Calculated properties

Formula	Space group	Case	Theory	Theoretical minimum vertical band gap [eV]	experimental value
orthorhombic perovskite BaTiO₃	-	lattice parameters set to PbTiO₃ values	GW (G₀W₀@PBE)	4.315	unstrained BaTiO3 (tetragonal, P4mm): smallest direct gap 3.05 eV (single crystal, 298 K, from k^2 extrapolation, optical absorption edge)
LiNbO₃	C2/m	biaxially strained by +1% in the (001) plane	DFT (PBEsol)	3.694	unstrained LiNbO3 (R3c): smallest direct gap 4.12 eV (optical absorption)
ordered K₀.₅Na₀.₅NbO₃	R3m	-	HSE03	3.648	-
BAl3As4	Pm	-	PBE+D3	0.527	-
CsO	Immm	2 GPa	GLLB-SC	4.726	-
BaPSe3	P21/c	-	DFT (PBEsol)	2.088	-
wurtzite ZnTe	P6₃mc	-	PBE+SOC	1.065	ZnTe (P63mc): band gap 2.3 eV (nanostructure, micro-photoluminescence of single nanowires at room temperature)
Sn4SSe3	Pm	-	DFT (PBE)	0.726	Sn4SSe3 (alloy, Pnma): band gap 0.94 eV (300 K)
BiF₃	Pm3̄m	-	PBE0	4.872	-
CsKHCl	P4mm	uniaxial ε_[001] = +2.4%, ε⊥ = 0	HSE06@PBE	4.299	-
Ba2ZrSnO6	Fm-3m	-	DFT-LDA	4.049	BaZr0.5Sn0.5O3 (alloy, Pm-3m): band gap 4.2 eV (UV-vis diffuse reflectance at room temperature)
ordered Rb₀.₅K₀.₅H₂N	Pm	ε_[100] = +1.5%, uniaxial	GW (G₀W₀@PBEsol)	4.586	-
ordered PbS₀.₂₅Se₀.₅Te₀.₂₅	Pm	-	PW91	0.490	-
ordered NaTa₀.₅Nb₀.₅O₃	P4/mmm	-	PBE0@PBE	4.503	-
kesterite-type Cu₂ZnSnS₄	-	-	r2SCAN meta-GGA	0.350	-
InGa₂P₃	I4̄m2	-	r2SCAN meta-GGA	1.613	-